DFT results

formula, space group, system, functional, remark, result, experiment
V₃Mo₂, No. 166, at a pressure of 12 GPa, PBEsol, -, mean atomic volume 13.2 Å³ per atom, -
YNbO4, Cmmm, -, r2SCAN+D3(BJ), -, heat of formation -3.31 eV/atom, -
CsCl-type RhIn, No. 221, ε_biax = -0.8% in the (110) plane, r2SCAN, -, mean atomic volume 16.3 Å³ per atom, unstrained RhIn (Pm-3m): volume = 16.32 Å³/atom (diffraction)
C49 HfGe₂, -, -, LDA, -, heat of formation -0.58 eV/atom, -
RhCo₄, No. 166, -, r2SCAN+rVV10, doubtful: it includes the strain energy of another functional's geometry, heat of formation 0.03 eV/atom, -
LaScPt₂Ga₂, No. 164, -, r2SCAN+rVV10, doubtful: it includes the strain energy of another functional's geometry, heat of formation -1.16 eV/atom, -
Ti₄Pt₄Ge₃Si, No. 38, -, PBEsol, -, heat of formation -0.92 eV/atom, -
Sr2ZnAs2, P3m1, -, TASK, doubtful: the gap is so narrow that the bands may be inverted, average electron effective mass 0.08 m_e, -
LaY3O6, R3, -, r2SCAN, without LO-TO splitting, highest Γ-point phonon frequency 588 cm⁻¹, -
ordered Cd₀.₆Hg₀.₄Se, No. 160, ε_biax = -0.5% in the (101̄0) plane, PBEsol, -, mean atomic volume 28.3 Å³ per atom, -
InBi₃Sb₄O₁₂, No. 1, -, PBEsol, doubtful: the cell and its end members may not have kept one structure, formation energy referenced to the Pna21 phases of BiSbO₃ and InSbO₃ 12.13 meV/atom, -
InAl₂NAs₂, No. 44, ε_biax = -2.25% in the (100) plane, r2SCAN, without LO-TO splitting, highest Γ-point phonon frequency 758 cm⁻¹, -
TiMo₂Ru, No. 71, -, SOGGA, -, heat of formation -0.21 eV/atom, -
V4AlC2P, P-6m2, -, optB88-vdW, -, heat of formation -0.66 eV/atom, -
NiCu₂, No. 189, -, LDA, doubtful: it includes the strain energy of another functional's geometry, heat of formation 0.07 eV/atom, -
CaSrSb₂As₂, No. 6, -, LDA+U, -, theoretical VBM–CBM gap 0.00 eV, -
CuGeF6, P-1, -, LDA, doubtful: it includes the strain energy of another functional's geometry, heat of formation -2.22 eV/atom, -
BaRhO₆I, No. 149, under +4.5% shear between [112̄0] and [0001], r2SCAN, -, static relative permittivity 10.0, -
LiGeN, No. 186, -, mBJ, -, theoretical VBM–CBM gap 2.11 eV, -
CuIn₃Sb₂Te₂, No. 115, -, PET-OMAD-S (machine-learned potential), -, minimum optical phonon frequency ω_min at the Γ point (imaginary modes negative) 37.73 cm⁻¹, -
Ni₃SbSn₂, No. 191, -, SevenNet-l3i5 (machine-learned potential), -, heat of formation -0.19 eV/atom, -
Zr₃In₃Al₂, No. 189, -, HSE06, -, bulk modulus B0 97 GPa, -
wurtz-stannite Cu₂CdSiS₄, -, at a pressure of 2.5 GPa, r2SCAN, -, maximum distance from Cd to its first-shell neighbors 2.534 Å; dilatation ΔV/V -2.851 %, -
spinel ZnGa2O4, Fd-3m, -, r2SCAN+D4, -, heat of formation -2.06 eV/atom, -